| Formula | Space group | System | Functional | Remark | Result | expt. |
|---|---|---|---|---|---|---|
| Sc2BAl3N6 | #8 | - | GGA-PBEsol | without LO-TO splitting | ω_max(Γ) 962 cm^-1 | - |
| ordered In0.25Ga0.75Se0.75S0.25 | #156 | [1-100] axis strained uniaxially by +1.5% | PBE+D3(BJ) | - | mean atomic volume 25.0 Å³/atom | - |
| cadmium diiodide | - | two-dimensional crystal, in-plane strain: -2%, biaxial | r²SCAN | - | average nearest-neighbour interatomic distance 2.994 Å; distance between the outermost atomic planes 3.511 Å; shortest I nearest-neighbour distance 2.994 Å; d_max from I to its first coordination shell 2.994 Å | - |
| ordered W0.5Mo0.5Se3 | #99 | - | r²SCAN | - | crystallographic density Dx 4.490 g cm⁻³; average nearest-neighbour interatomic distance 2.337 Å; unit cell dimension a 6.653 Å; lattice parameter c 6.296 Å; mean radius of the first coordination shell around the selenium site 2.401 Å | - |
| B4 magnesium monosulfide | - | - | HSE | - | computed energy gap 4.55 eV | - |
| GeSi2O6 | C2 | - | GGA-PBEsol | - | average distance from the Ge site to its 4 nearest neighbors 1.741 Å | - |
| IrRh | #47 | - | RPBE | - | average DOS within approximately ±0.4 eV of the Fermi level 1.240 states/eV per atom | - |
| GdCdBi2 | P6/mmm | - | PBE+U | - | mean atomic volume 30.7 Å³/atom | - |
| ordered Hf0.25Zr0.5Ti0.25Se2 | #10 | +1% biaxial strain parallel to (100) | rev-vdW-DF2 | - | average DOS within approximately ±0.4 eV of the Fermi level 0.236 states/eV per atom; strain energy Es 1.642 meV per atom; direction-averaged in-plane stress σip (positive for tension) 1.198 GPa | - |
| NbWReS6 | - | sheet, +0.5% uniaxial strain in its plane, at right angles to a shortest lattice vector | GGA-PBE | - | unit cell dimension a 3.203 Å; cell parameter along the b axis 16.73 Å; average nearest-neighbour interatomic distance 2.414 Å; distance between the outermost atomic planes 3.206 Å; shortest Nb nearest-neighbour distance 2.463 Å; d_max from Nb to its first coordination shell 2.463 Å | - |
| HfWN2 | #164 | - | GGA-PBEsol | - | average DOS within approximately ±0.2 eV of the Fermi level 0.217 states/eV per atom; mean Fermi speed 4.246 10⁵ m/s | - |
| HfO2 | P42/nmc | - | DFT-LDA | - | mean atomic volume 10.4 Å³/atom | HfO2 (P21/c): volume = 11.53 Å³/atom (diffraction) |